DFT results

[WC] WMoSeTe3, S replacing Te (STe) (site 1 of 3) in a sheet, 1 out of 18 (remark: doubtful): electron affinity (EA) = 3.96 eV
[PET-OMAD-S+D3(BJ) (machine-learned potential)] Sb2STe2 [P2/m]: atomic volume = 27.2 Å3/atom
[BEEF-vdW] LaPdGaAl2 [Imm2]: D(E) averaged from about 0.2 eV below to about 0.2 eV above EF = 0.477 states/eV per atom
[PBEsol+DMFT] Sr3CaFe4O12 [P4/mmm]: long-time d-shell moment in the paramagnet (maximum over sites) = 3.683 μB, largest instantaneous d-shell moment m_inst = 3.852 μB
[PET-MAD-S 1.6+D3(BJ) (machine-learned potential)] Zn3Sn2O7 [Cmc21], Cd substituting for Zn (site 2 of 2), 1 in 12: ΔE_sub = 0.77 eV
[MACE-MPA-0 (machine-learned potential)] ZnO [Pbca], (010) surface, 9.6 Å slab: surface energy = 0.71 J m⁻²
[PBEsol] La2SnO5 [Pbam]: atomic volume = 13.4 Å3/atom
[r2SCAN] CrSeBr, Sb replacing Se (SbSe) in a sheet, 1 out of 12 (remark: doubtful): electron affinity (EA) = 5.72 eV
[PBEsol+DMFT] Cs2LiCoC6N6 [Fm-3m]: long-time d-shell moment in the paramagnet (maximum over sites) = 0.030 μB, largest instantaneous d-shell moment m_inst = 1.252 μB
[PBEsol] AgBiCr2O8 [I-4], vanadium replacing Cr (site 1 of 2), 1 out of 8: total spin magnetic moment of the cell = 1 μB, highest spin magnetic moment among all atomic sites = 0.165 μB
[HSE06] Ga7PSb6 [P1], neutral missing Ga atom (VGa) (site 6 of 7), supercell size: 28 atoms: calculated largest spacing between adjacent energy levels near the Fermi level = 0.290 eV, calculated HOMO-LUMO gap = 0.000 eV
[r2SCAN] Nb5Pt3O [P6_3/mcm], neutral missing O atom (VO), 36-atom supercell, elemental reference states (remark: doubtful): formation enthalpy = 4.51 eV
[HSE06] In5NP4 [Cm], neutral missing P atom (VP) (site 3 of 4), 30-atom supercell, elemental reference states (remark: doubtful: it includes the strain energy of another functional's geometry): formation enthalpy = 2.42 eV
[HSE06] Ti5VC3N3 [Pm], neutral missing N atom (Va_N) (next to 5 Ti and 1 V), supercell size: 24 atoms: D(E) averaged from about 0.4 eV below to about 0.4 eV above EF = 0.278 states/eV per atom
[LDA] In2GaAlSe6 [C2/c], (001) surface, 10.5 Å slab: electron affinity (EA) = 4.80 eV
[LDA] Ca3Ag2 [P4/mbm], (101) surface, 11.4 Å film (remark: doubtful: it includes the strain energy of another functional's geometry): surface energy = 0.81 J m⁻²
[PET-MAD-S 1.6 (machine-learned potential)] La2Ir4CuGa3 [P-4m2], neutral La antisite on the Ga site (LaGa) (4-fold site), 30-atom supercell, elemental reference states: formation enthalpy = 0.65 eV
[r2SCAN+rVV10] PtCuTe4 [P2/m], Co replacing Cu (CoCu), 1 out of 8: ΔE_sub = -0.45 eV
[HSE06] CsLi3Ta3NbS12 [R-3]: atomic volume = 19.7 Å3/atom
[HSE12s] Cs2PtH4 [P4_2/mnm], (100) surface, 15.2 Å slab: calculated Eg = 3.97 eV
[PET-MAD-S 1.6+D3(BJ) (machine-learned potential)] CdZn3S3Se [P3m1], neutral Cd-on-Zn antisite (next to 1 S and 3 Se), 32-atom cell, from the pure elements: formation enthalpy = 0.57 eV
[HSE06+D3(BJ)] 2H beta-GaSe, vanadium replacing Ga, 1 out of 16: calculated largest spacing between adjacent energy levels near the Fermi level = 1.316 eV, calculated HOMO-LUMO gap = 1.316 eV, total spin magnetic moment of the cell = 2 μB, highest spin magnetic moment among all atomic sites = 1.988 μB; vs measured: undoped GaSe (P63/mmc): band gap = 2.0 eV
[DD-r2SCANH] Ga7P6As [Cm], Sb replacing P (SbP) (site 1 of 6), 1 out of 12: calculated largest spacing between adjacent energy levels near the Fermi level = 2.033 eV, calculated HOMO-LUMO gap = 2.033 eV
[DD-RSH-CAM] YSeF [P4/nmm], Cl replacing F (ClF), 1 out of 16: calculated largest spacing between adjacent energy levels near the Fermi level = 2.240 eV, calculated HOMO-LUMO gap = 2.240 eV
[HSE06] wurtzite ZnTe [P63mc]: lattice parameter a = 4.337 Å, unit-cell parameter c = 7.129 Å; vs measured: a = 4.31, c = 7.09 Å (hexagonal high-temperature form, high-temperature form, above 430 C)
[PBEsol] Zr2TiNb2N5 [I4mm]: atomic volume = 10.8 Å3/atom
[HSE06] YCo4Sn2Ge4 [I-42m], (001) surface, 4.2 Å slab: work function φ = 4.86 eV
[r2SCAN+rVV10] SrNb2V2O11 [Cm]: calculated largest spacing between adjacent energy levels near the Fermi level = 2.760 eV, calculated HOMO-LUMO gap = 2.760 eV; vs measured: band gap = 2.01 eV (powder, UV-vis diffuse reflectance)
[vdW-DF2] Sc2HfIr9 [P4/mmm], Cu replacing Ir (CuIr) (site 1 of 4), 1 out of 18: D(E) averaged from about 0.4 eV below to about 0.4 eV above EF = 0.852 states/eV per atom
[HSE06] Ti2MoBi [P4/mmm], neutral Mo antisite on the Ti site (MoTi), 32-atom supercell, elemental reference states (remark: doubtful: it includes the strain energy of another functional's geometry): formation enthalpy = 1.40 eV
[rVV10] As2Se3 [C2/m], Sc replacing As (ScAs) (6-fold site), 1 out of 12: ΔE_sub = -3.91 eV
[r2SCAN] Rh2Pt3 [I4/mmm], neutral Rh vacancy, 45-atom cell: D(E) averaged from about 0.4 eV below to about 0.4 eV above EF = 1.486 states/eV per atom